First-principles data

wurtzite GaP [P63mc], +1.2% biaxial strain in the (10-10) plane / PBEsol+D3(BJ) / theoretical band gap 1.22 eV [experimental value: GaP (P63mc): band gap = 2.19 eV (nanostructure, film, 10 K, photoluminescence excitation)]
PrIrSi [P4/nmm] / r2SCAN (remark: doubtful: it relaxed to a cell whose proportions differ from the given one's by over 8%; 4f levels left out) / theoretical band gap 0.07 eV
MoNi [P4/mmm] / r²SCAN+rVV10 / theoretical band gap 0.00 eV
Hf₂MnAu [P4/mmm], in the Hf₂MoAu lattice / HSE12s / theoretical band gap 0.00 eV